tetragonal CoIr$_{2}$Ru [I4/mmm, tetragonal] | MACE-MPA-0 (machine-learned potential) | elastic constant C44: 226.8 GPa | Poisson's ratio (Hill average): 0.253 | longitudinal speed of sound in a polycrystal: 5.939 km/s | transverse speed of sound in a polycrystal: 3.415 km/s | elastic Debye temperature: 473.9 K
rhombohedral CuAcF$_{6}$ [R-3m, rhombohedral] | SevenNet-0 (machine-learned potential) | elastic constant C44: 19.88 GPa | Poisson's ratio (Hill average): 0.375 | longitudinal speed of sound in a polycrystal: 4.587 km/s | transverse speed of sound in a polycrystal: 2.051 km/s | elastic Debye temperature: 293.5 K
rhombohedral CoO$_{8}$Cl$_{2}$ [R-3, rhombohedral] | rVV10 | elastic constant C44: 19.36 GPa | largest spin moment on one atom: 2.565 μB | Poisson's ratio (Hill average): 0.183
tetragonal Pd$_{8}$Pt [I4/mmm, tetragonal] | EAM (force field) | elastic constant C44: 77.43 GPa | Poisson's ratio (Hill average): 0.370 | longitudinal speed of sound in a polycrystal: 4.502 km/s | transverse speed of sound in a polycrystal: 2.044 km/s | elastic Debye temperature: 280.2 K
LaNiRuGe2 [I-4m2] | SevenNet-l3i5 (machine-learned potential) | elastic constant C44: 38.02 GPa | Poisson's ratio (Hill average): 0.359 | longitudinal speed of sound in a polycrystal: 4.319 km/s | transverse speed of sound in a polycrystal: 2.026 km/s | elastic Debye temperature: 257.0 K
Y3PtGa3Sn2 [P-62m] | MACE-MPA-0 (machine-learned potential) | elastic constant C44: 42.95 GPa | Poisson's ratio (Hill average): 0.328 | longitudinal speed of sound in a polycrystal: 3.762 km/s | transverse speed of sound in a polycrystal: 1.902 km/s | elastic Debye temperature: 224.4 K
hexagonal NiPd$_{4}$Co$_{3}$ [P-6m2, hexagonal] | EAM (force field) | elastic constant C44: 45.46 GPa | Poisson's ratio (Hill average): 0.357
hexagonal Sn$_{3}$AuCa$_{3}$Ge$_{2}$ [P-62m, hexagonal] | PET-OMAD-S (machine-learned potential) | elastic constant C44: 20.50 GPa | Poisson's ratio (Hill average): 0.331 | longitudinal speed of sound in a polycrystal: 3.616 km/s | transverse speed of sound in a polycrystal: 1.817 km/s | elastic Debye temperature: 210.7 K
Ta2MoSi2 [P4/mbm] | MACE-MPA-0 (machine-learned potential) | elastic constant C44: 160.0 GPa | Poisson's ratio (Hill average): 0.288 | longitudinal speed of sound in a polycrystal: 5.890 km/s | transverse speed of sound in a polycrystal: 3.216 km/s | elastic Debye temperature: 435.2 K
tetragonal NiTa$_{8}$ [I4/mmm, tetragonal] | SevenNet-l3i5 (machine-learned potential) | elastic constant C44: 40.82 GPa | Poisson's ratio (Hill average): 0.420 | longitudinal speed of sound in a polycrystal: 4.113 km/s | transverse speed of sound in a polycrystal: 1.531 km/s | elastic Debye temperature: 199.0 K
tetragonal NiCoFe [P4/mmm, tetragonal] | MACE-MPA-0 (machine-learned potential) | elastic constant C44: 115.3 GPa | Poisson's ratio (Hill average): 0.309 | longitudinal speed of sound in a polycrystal: 5.768 km/s | transverse speed of sound in a polycrystal: 3.035 km/s | elastic Debye temperature: 450.3 K [experiment: NiCoFe (alloy, Fm-3m): Poisson's ratio 0.34 (isotropic average from single-crystal sound velocities)]
trigonal CdTlSbBr$_{6}$ [P312, trigonal] | MACE-MPA-0+D3(BJ) (machine-learned potential) | elastic constant C44: 6.20 GPa | Poisson's ratio (Hill average): 0.402 | longitudinal speed of sound in a polycrystal: 2.546 km/s | transverse speed of sound in a polycrystal: 1.032 km/s | elastic Debye temperature: 104.5 K
tetragonal MnCuCs$_{2}$Cl$_{6}$ [I4/mmm, tetragonal] | SevenNet-0 (machine-learned potential) | elastic constant C44: 9.33 GPa | Poisson's ratio (Hill average): 0.264 | longitudinal speed of sound in a polycrystal: 2.813 km/s | transverse speed of sound in a polycrystal: 1.594 km/s | elastic Debye temperature: 172.5 K
rhombohedral Al$_{3}$InBAs$_{5}$ [R3m, rhombohedral] | PET-OMAD-S (machine-learned potential) | elastic constant C44: 30.49 GPa | Poisson's ratio (Hill average): 0.288 | Vickers hardness (empirical estimate): 5.220 GPa | longitudinal speed of sound in a polycrystal: 5.152 km/s | transverse speed of sound in a polycrystal: 2.811 km/s | elastic Debye temperature: 332.8 K
tetragonal Zn$_{2}$Ag$_{2}$Ca [I4/mmm, tetragonal] | PET-MAD-S 1.6 (machine-learned potential) | elastic constant C44: 19.71 GPa | Poisson's ratio (Hill average): 0.388 | longitudinal speed of sound in a polycrystal: 3.417 km/s | transverse speed of sound in a polycrystal: 1.464 km/s | elastic Debye temperature: 180.7 K
tetragonal Al$_{3}$Fe$_{4}$Mn [P4/mmm, tetragonal] | PET-OMat-S (machine-learned potential) | elastic constant C44: 142.6 GPa | Poisson's ratio (Hill average): 0.266 | longitudinal speed of sound in a polycrystal: 6.859 km/s | transverse speed of sound in a polycrystal: 3.871 km/s | elastic Debye temperature: 566.6 K
rhombohedral GaZr$_{2}$C [R-3m, rhombohedral] | PET-MAD-S 1.6 (machine-learned potential) | elastic constant C44: 68.14 GPa | Poisson's ratio (Hill average): 0.234
rhombohedral CrRbSe$_{2}$ [R-3m, rhombohedral] | PET-OMat-S (machine-learned potential) | elastic constant C44: 25.04 GPa | Poisson's ratio (Hill average): 0.251 | longitudinal speed of sound in a polycrystal: 4.023 km/s | transverse speed of sound in a polycrystal: 2.319 km/s | elastic Debye temperature: 261.1 K
hexagonal Ga$_{3}$IrMg$_{3}$Ge$_{2}$ [P-62m, hexagonal] | MACE-MPA-0 (machine-learned potential) | elastic constant C44: 32.10 GPa | Poisson's ratio (Hill average): 0.350 | longitudinal speed of sound in a polycrystal: 3.976 km/s | transverse speed of sound in a polycrystal: 1.911 km/s | elastic Debye temperature: 243.5 K
tetragonal Al$_{8}$RhY$_{2}$ [P4/mmm, tetragonal] | PET-OMat-S (machine-learned potential) | elastic constant C44: 61.88 GPa | Poisson's ratio (Hill average): 0.214
Ta3Nb5 [P4/mmm] | MACE-MPA-0 (machine-learned potential) | elastic constant C44: 1.00 GPa | Poisson's ratio (Hill average): 0.469 | longitudinal speed of sound in a polycrystal: 4.012 km/s | transverse speed of sound in a polycrystal: 0.972 km/s | elastic Debye temperature: 125.4 K
WPtNi [I4mm] | MACE-MPA-0 (machine-learned potential) | elastic constant C44: 116.4 GPa | Poisson's ratio (Hill average): 0.333 | longitudinal speed of sound in a polycrystal: 4.607 km/s | transverse speed of sound in a polycrystal: 2.304 km/s | elastic Debye temperature: 318.6 K
tetragonal RbCsBrI [P4/mmm, tetragonal] | SevenNet-0 (machine-learned potential) | elastic constant C44: 0.66 GPa | Poisson's ratio (Hill average): 0.387
Cr4Fe5 [I4/mmm] | MEAM (force field) | elastic constant C44: 101.6 GPa | Poisson's ratio (Hill average): 0.294 | longitudinal speed of sound in a polycrystal: 6.235 km/s | transverse speed of sound in a polycrystal: 3.366 km/s | elastic Debye temperature: 491.0 K